Q: What does r2SCAN give for NaYIn₂Br₆ (space group R3)?
A: The volume is 35 Å³/atom.

Q: What does r2SCAN give for AlB₂PAs₂ (space group Imm2) (+1.2% uniaxial deformation along [010])?
A: The volume is 16 Å³/atom.

Q: What does r2SCAN give for ScTa₃Ag₄ (space group I4mm)?
A: The volume is 18 Å³/atom.

Task: estimate the vdW-DF3-opt2 result for Ba2TcH7 (space group Cm).
Answer: volume 14 Å³/atom

Task: estimate the HSE06 result for NbV₃Ni₄ (space group I4mm).
Answer: volume 12 Å³/atom

Task: estimate the PET-OMat-S (machine-learned potential) result for VSn (space group I4/mmm).
Answer: volume 19 Å³/atom

Task: estimate the PBEsol result for Ba2PbSrO4 (space group P4/mmm).
Answer: volume 19 Å³/atom

Task: estimate the PET-OMat-S (machine-learned potential) result for BP (space group Fm3̄m).
Answer: volume 10 Å³/atom
In experiments on BP (F-43m), the volume is 11.77 Å³/atom (diffraction).

Task: estimate the r2SCAN result for AlGa4N4P (space group Cm).
Answer: volume 13 Å³/atom

Q: What does PBEsol give for Nb₂VFe₃Ir₃Ni₃ (space group P1̄) (remark: doubtful)?
A: The volume is 13 Å³/atom.

Task: estimate the revTPSS result for Hf2SnSiO8 (space group I-4m2).
Answer: volume 12 Å³/atom

Task: estimate the PBEsol result for Mg3V2O8 (space group Cmce) (+1.2% uniaxial strain along [001]).
Answer: volume 11 Å³/atom